Calculated properties

Crystal	Space group	Case	Method	Remark	Computed band gap [eV]	measured
Ge5SeSnTe5	Cm, monoclinic	+1.5% uniaxial deformation along [001]	LDA	-	0.37	-
Sb3ScSe6	R-3m, rhombohedral	(0001)-plane biaxial strain: -0.5%	r2SCAN+rVV10	doubtful: the gap is so narrow that the bands may be crossed or inverted	0.12	-
TiS2	P63/mmc	-	MS-PBEl	-	0.00	TiS2 (1T, P-3m1): band gap 0.17 eV
PbTe6Zn5	P3m1, trigonal	-	HSE06@PBE	-	1.17	-
Ag2BiScSe4	Amm2	-	PBE0	-	2.14	-
Mn2O7P2	P21/c, monoclinic	-	r2SCAN	-	3.05	-
C10H5ClO3	P-1, triclinic	-	r2SCAN+D3(BJ)	-	2.59	-
CaFeOS	Cmc21, orthorhombic	-	GAM	-	0.36	CaFeOS (polar hexagonal layered, CaZnOS type, P63mc): band gap 1.43 eV (powder, diffuse reflectance UV-visible spectroscopy)
Cd2Mg2SeTe3	P3m1, trigonal	-	HSE06	-	2.04	-
BaPd2Sb2Zr	P-3m1, trigonal	(0001)-plane biaxial strain: +3%	SCAN	-	0.00	-
Li4FeAs2	Immm	-	PBEsol+DMFT	-	0.72	-
C7H12Cl6N6O6	C2, monoclinic	under 1 GPa	HSE06+D3(BJ)	-	5.51	-
ordered Cd0.4Zn0.6Se	I-4m2, tetragonal	+3.6% biaxial strain parallel to (001), zero out-of-plane strain	r2SCAN+D3(BJ)	-	1.25	-
BaIn4O7	Pmmn, orthorhombic	-	mBJ	-	3.22	-
BIr3Sm	Pm-3m, cubic	+1.5% biaxial strain parallel to (001), zero out-of-plane strain	r2SCAN	-	0.00	-
Co3Pd4Ni	Pmm2	-	HSE12s	-	0.00	-